DFT results

Task: estimate the DFT (r2SCAN) result for SrZn2 (P6/mmm).
Answer: density 4.84 g/cm³, cohesive energy 1.83 eV/atom and states at Fermi level 0.70 per eV per atom

Task: estimate the DFT-PBE result for CaNi4Pt4Al4 (I4/mmm).
Answer: density 10.22 g/cm³, energy above competing phases 135 meV/atom, cohesive energy 5.01 eV/atom and states at Fermi level 0.49 per eV per atom

Q: What does r²SCAN+rVV10 give for Li2CdCl4 (Cmmm)?
A: The volume is 20.2 Å³ per atom.

Q: What does hybrid DFT (HSE06) give for NaScF4 (I41/a)?
A: The calculated least direct gap is 8.68 eV.

Task: estimate the hybrid DFT (HSE06) result for SnP2S6 (R3).
Answer: calculated least direct gap 2.37 eV

In the lab, Mg2Ni (P6222) shows a formation enthalpy of -39.57 kJ/mol (calorimetry).
Task: estimate the DFT (r2SCAN) result for hexagonal Mg2Ni (P6222) (no spin).
Answer: energy of formation -0.12 eV per atom

Q: What does r²SCAN+U give for NaMnO2 (Pmmn)?
A: The energy of formation is -2.05 eV per atom.

In experiments on Fe2V4O13 (P21/c), the volume is 14.63 Å³/atom (153 K, diffraction).
Task: estimate the r²SCAN+U result for Fe2V4O13 (P2/m).
Answer: volume 19.3 Å³ per atom